Calculated properties

[HSE12] ZrSi2-type hafnium disilicide (remark: without LO-TO splitting): ω_max(Γ) = 457 1/cm
[r2SCAN+D3(BJ)-ATM] sodium indium phosphide (Na3InP2) [Ibam, no. 72] (remark: without LO-TO splitting): ω_max(Γ) = 295 1/cm
[MACE-MPA-0 (machine-learned potential)] zinc zirconate (ZnZrO3) [R3c, no. 161] (remark: without LO-TO splitting): ω_max(Γ) = 697 1/cm
[PBEsol] strontium manganese oxide (Sr2MnO3) [Immm, no. 71], -0.5% uniaxial strain parallel to [010] (remark: without LO-TO splitting): ω_max(Γ) = 556 1/cm
[r2SCAN] alpha-quartz silica [P3_221, no. 154] (remark: without LO-TO splitting): ω_max(Γ) = 1162 1/cm [experiment: highest zone-centre phonon 1157 cm⁻¹ (1.5 K, infrared reflectivity fit)]
[HSE06] indium chromium oxide (InCrO2) [R-3m, no. 166] (remark: without LO-TO splitting): ω_max(Γ) = 633 1/cm
[r2SCAN] magnesium lanthanum gold phosphide (MgLaAuP2) [P3m1, no. 156] (remark: without LO-TO splitting): ω_max(Γ) = 332 1/cm
[r2SCAN] yttrium hafnium niobium oxide (YHfNbO6) [P-31c, no. 163] (remark: without LO-TO splitting): ω_max(Γ) = 726 1/cm
[PBEsol+U] TaSbV2O10 [Amm2] (remark: without LO-TO splitting): ω_max(Γ) = 983 1/cm
[PBEsol] barium ruthenium rhodium germanide (Ba2RuRhGe2) [P-4m2, no. 115] (remark: without LO-TO splitting): ω_max(Γ) = 256 1/cm
[HSE06] La2Mn2O3Te2 [I4/mmm, no. 139] (remark: without LO-TO splitting): ω_max(Γ) = 443 1/cm
[PBEsol] intermetallic HfCuAl2 [P4/mmm, no. 123] (remark: without LO-TO splitting): ω_max(Γ) = 349 1/cm
[r2SCAN] copper nickel oxide (Cu2NiO2) [P-3m1, no. 164] (remark: without LO-TO splitting): ω_max(Γ) = 415 1/cm
[PBEsol] intermetallic HfRh4Zn2Al [P4/mmm, no. 123] (remark: without LO-TO splitting): ω_max(Γ) = 308 1/cm
[SG4] intermetallic LaPt3Al2 [P6/mmm, no. 191] (remark: without LO-TO splitting): ω_max(Γ) = 382 1/cm
[r2SCAN] chalcopyrite copper gallium telluride (remark: without LO-TO splitting): ω_max(Γ) = 205 1/cm
[HSE03] intermetallic Rh2In3 [P-3m1, no. 164], at a pressure of 4 GPa (remark: without LO-TO splitting): ω_max(Γ) = 208 1/cm
[BLYP] AlB2-type calcium disilicide, at a pressure of 2.5 GPa (remark: without LO-TO splitting): ω_max(Γ) = 380 1/cm [experiment: CaSi2 (layered Zintl phase, R-3m) at ambient pressure: highest zone-centre phonon 415 cm⁻¹ (powder, Raman spectroscopy)]
[vdW-DF-cx] sodium azide (NaN3) [I4/mcm, no. 140] (remark: without LO-TO splitting): ω_max(Γ) = 2026 1/cm
[HSE06] mercury cadmium zinc telluride (HgCd2Zn3Te6) [P3m1, no. 156] (remark: without LO-TO splitting): ω_max(Γ) = 189 1/cm
[r2SCAN] beryllium zinc lead telluride (BeZnPbTe3) [Cc, no. 9] (remark: without LO-TO splitting): ω_max(Γ) = 438 1/cm
[r2SCAN] In3Bi2 [P-3m1], on the lattice of In3Sb2 (remark: without LO-TO splitting): ω_max(Γ) = 113 1/cm
[r2SCAN] Ca2AlSbO6 [C2/m, no. 12] (remark: without LO-TO splitting): ω_max(Γ) = 805 1/cm
[SevenNet-l3i5 (machine-learned potential)] strontium gallium phosphide (SrGaP) [P4/nmm, no. 129] (remark: without LO-TO splitting): ω_max(Γ) = 393 1/cm